Simulation summary

Heusler Fe2TiGa by r²SCAN => volume 13 Å³ per atom; vs experiment: volume 12.54 Å³/atom (diffraction)
SnSi2O5 in P21/c by r²SCAN => volume 14 Å³ per atom
monoclinic Bi3CuO6 in P2/m, #10 by r²SCAN+U => volume 15 Å³ per atom
orthorhombic RbY2CuS4 in Cmcm, #63 by r²SCAN => volume 23 Å³ per atom
monoclinic Ca7Mn16BeAs16 in Pm, #6 by r²SCAN => volume 21 Å³ per atom
pyrite-type ZnO2 by r²SCAN => volume 10 Å³ per atom
monoclinic RhPd2As6 in P2_1/c, #14 by r²SCAN => volume 18 Å³ per atom
cubic Mg3Hg4Si3S13 in P-43n, #218 by r²SCAN+rVV10 => volume 26 Å³ per atom
trigonal LaCdPSe in P-3m1, #164 by r²SCAN+rVV10 => volume 28 Å³ per atom
SrEr2Te4 in R-3m by r²SCAN+rVV10 => volume 34 Å³ per atom
tetragonal Lu4ScN5 in I4/m, #87 by r²SCAN => volume 13 Å³ per atom
orthorhombic Ti2GeO6 in Fddd, #70 by HSE06 => volume 11 Å³ per atom